DFT results

With hybrid DFT (HSE06), we obtain for triclinic Ag$_{2}$Mo$_{2}$O$_{7}$ (silver dimolybdate) (P-1) (biaxially strained by +2% in the (100) plane, cell otherwise fixed) a theoretical minimum direct energy gap of 3.626 eV, a strain energy per atom of 3.171 meV per atom and a half-trace of the in-plane stress tensor (compression negative) of 1.743 GPa. Experiment gives unstrained Ag2Mo2O7 (P-1) a smallest direct gap of 2.71 eV (diffuse reflectance).